DFT results

PBEsol gives Ba3Co4Rh4Sn8Sr (I4mm) a density of states within about 0.4 eV of the Fermi level of 0.833 states/eV per atom, a highest zone-centre vibration of the computed cell of 219.6 cm⁻¹ and an energy of mixing from BaRhCoSn2 and SrRhCoSn2 in the P4/nmm structure of 1.010 meV/atom.
PBEsol gives a neutral V-on-Zr antisite (site 2 of 2) in Hf3Zr4VN8 (R-3m) (32-atom cell, from the pure elements) a formation energy of 2.0 eV.
HISS predicts that GeOSe2Sr (P212121) has a calculated band gap of 4.0 eV. As measured, it has a band gap of 3.16 eV (UV-vis diffuse reflectance).
PBEsol predicts that oxygen-site nitrogen (site 2 of 8) in HNa3O8S2 (P21/c) (1 in 32) has a net spin moment of the cell of 1 μB and a largest spin moment on one atom of 0.271 μB.
SCAN gives the (110) surface of NaGaO2 (I-42d) (7.3 Å film) an ionization potential of 6.0 eV.
HSE06 predicts that the (010) surface of As2In5P2Sb (Cm) (6.5 Å film) has a calculated smallest direct gap of 1.424 eV.
PBEsol predicts that the (11-20) surface of Hf3VAl2C2 (P3m1) (7.9 Å film) has a surface energy of 2.5 J/m2.
r2SCAN predicts that the (110) surface of NaH3ZnO3 (P42bc) (7.6 Å film) has an ionization potential of 6.5 eV.
PBEsol gives the (110) surface of IrPtW2 (P4/mmm) (9.6 Å film) a calculated band gap of 0.0 eV.
r2SCAN+rVV10 gives CoSiV (R-3m) a calculated band gap of 0.2 eV.
r2SCAN gives titanium-site hafnium (site 1 of 2) in ordered Zr0.25Ti0.75N (Pmmm) (1 in 12) a density of states within about 0.4 eV of the Fermi level of 0.388 states/eV per atom.
PBEsol gives neutral rhodium on the titanium site (next to 4 Pd, 1 Rh and 9 Ti) in PdRhTi4 (P4/mmm) (54-atom cell) a density of states within about 0.4 eV of the Fermi level of 0.764 states/eV per atom.